First-principles data

| Crystal | Space group | Case | Method | Remark | Result | measured |
|---|---|---|---|---|---|---|
| GeSi₂ | P3m1 | - | DFT-r2SCAN | - | calculated largest eigenvalue gap in the neighborhood of the Fermi level 0.607 eV; calculated energy of the lowest unoccupied state relative to the highest occupied state 0.607 eV | - |
| Ag₂BaS₄Sn(001) | I222 | 8.3 Å film | MACE-MPA-0 (machine-learned potential) | - | E_surf 0.2 J m-2 | - |
| brizziite (NaO₃Sb) | - | (101̄1)-oriented surface, 4.5 Å film | DFT-PBE | - | IP 6.4 eV | - |
| NiAs-type BiNi(112̄0) | - | 8.2 Å film | DFT-PBEsol | - | work function 4.4 eV | - |
| Pt2Al3 | - | (10-10) film, about 11 Å thick, with Ga for the outermost Al | DFT (LDA) | - | electronic density of states near the Fermi level (within about 0.2 eV) 0.322 states/eV per atom | - |
| chalcopyrite AgGaS₂(110) | I4̄2d | 6.0 Å film | DFT-r2SCAN | - | IP 6.2 eV | - |
| C40 NbSi2 | P6422 | As substituting for Si, 16.7% As | optB88-vdW | - | electronic density of states near the Fermi level (within about 0.4 eV) 0.320 states/eV per atom | - |
| 3R-S₂W | R3m | freestanding sheet, 2 layers | r2SCAN+rVV10 | doubtful | electron affinity χ 4.0 eV | - |
| α-cristobalite O₂Si(100) | - | 10.1 Å film | HSE06@PBE | - | calculated direct gap Eg,dir 4.195 eV | bulk O2Si (P42/mnm): optical gap 8.75 eV (single crystal, 290 K, optical absorption threshold) |
| TiMoCN | P3m1 | neutral N vacancy (next to 6 Mo), 32-atom cell | DFT-PBEsol | - | electronic density of states near the Fermi level (within about 0.4 eV) 0.463 states/eV per atom | - |
| MgO | - | - | DFT (LDA) | - | E_f -3.1 eV atom⁻¹ | formation enthalpy -601.6 kJ/mol (298 K, microcrystal) |
| Na2NiAlF7 | Imma | neutral Al vacancy, 44-atom cell | DFT-PBEsol | - | average outward relaxation of the first-neighbor shell around the defect 0.500 Å; largest displacement magnitude among host-lattice atoms 0.942 Å | - |